Calculated properties

PBEsol run on Be2Zn3S4Se (#160) finished: density = 3.939 g/cm³, mean distance to the nearest neighbour = 2.198 Å, lattice constant a = 3.680 Å, lattice constant c = 45.43 Å, mean distance from the Be site to its 4 nearest neighbours = 2.178 Å
PBE+D3(BJ) run on ordered GaSe0.5S0.5 (#160) finished: volume = 23.2 Å³ per atom
PET-MAD-S 1.6 (machine-learned potential) run on ScVC2 (R-3m), +0.75% biaxial strain in the (0001) plane finished: volume = 10.6 Å³ per atom
LDA run on Ag3In (#164), -1.2% biaxial strain in the (0001) plane (remark: without LO-TO splitting) finished: highest zone-center phonon = 193 cm⁻¹
MACE-MPA-0 (machine-learned potential) run on AlScO3 (#221) finished: shear modulus (Hill average) = 124.8 GPa, Young's modulus (Hill average) = 313.9 GPa, elastic constant C11 = 421.0 GPa, elastic constant C12 = 114.1 GPa, elastic constant C44 = 108.6 GPa, Poisson's ratio (Hill average) = 0.258; vs expt.: AlScO3 (perovskite, Pnma): shear modulus 140 GPa (isotropic aggregate value)
PBE run on AlIn5P6 (Cm) finished: mean distance from the In site to its 4 nearest neighbours = 2.573 Å
PBE run on Ag3Cu3Sn2 (#38), +1% biaxial strain in the (010) plane finished: volume = 17.3 Å³ per atom
PBE+D3(BJ) run on Bi2Sb2Se3Te3 (#160), -1% uniaxial strain along [11-20] (remark: doubtful: the gap is so narrow that the bands may be inverted) finished: electron effective mass = 0.11 electron masses
LDA run on chalcopyrite ZnGeAs2, +0.5% uniaxial strain along [001] finished: volume = 22.2 Å³ per atom; vs expt.: unstrained ZnGeAs2 (I-42d): volume 22.40 Å³/atom (diffraction)
PBE+U run on EuFe2Pt4Ga6 (#71) finished: formation energy = -0.49 eV per atom
PBE run on ordered Ti0.5Hf0.5Si2 (#22) finished: formation energy = -0.50 eV per atom
HSE06@PBE run on ordered WSe1.25Te0.75 (#156) finished: calculated smallest direct gap = 1.468 eV